First-principles data

Compound	Space group	System	Method	Remark	Result	measured
C5Nb2Ta3	#160	-	PET-OMAD-S (machine-learned potential)	-	formation energy -0.1 eV atom⁻¹	-
MnFe3Pt4	I4/mmm	-	WC	not the ground state; doubtful: it includes the strain energy of another functional's geometry	formation energy -0.2 eV atom⁻¹	-
AlGaN2	#166	-	PET-MAD-S 1.6+D3(BJ) (machine-learned potential)	-	formation energy -0.9 eV atom⁻¹	-
C2SiTi3 MAX phase	-	-	SCAN	-	calculated band-gap energy 0.0 eV	band gap = 0 eV (a metal, no gap)
1T-Se2Ti	-	-2.4% biaxial strain in the (0001) plane	PBE+D3(BJ)	without LO-TO splitting	highest Γ-point phonon frequency 326 1/cm	-
nitratine (NaNO3)	R-3c	-	PBEsol	-	average volume per atom 12 Å3/atom	volume = 12.48 Å³/atom (293 K, diffraction)
C2TaW	#166	-	PET-OMat-S (machine-learned potential)	-	formation energy -0.2 eV atom⁻¹	-
Si7Sn5	#8	+1% biaxial strain in the (001) plane	PBEsol	-	calculated band-gap energy 0.0 eV	-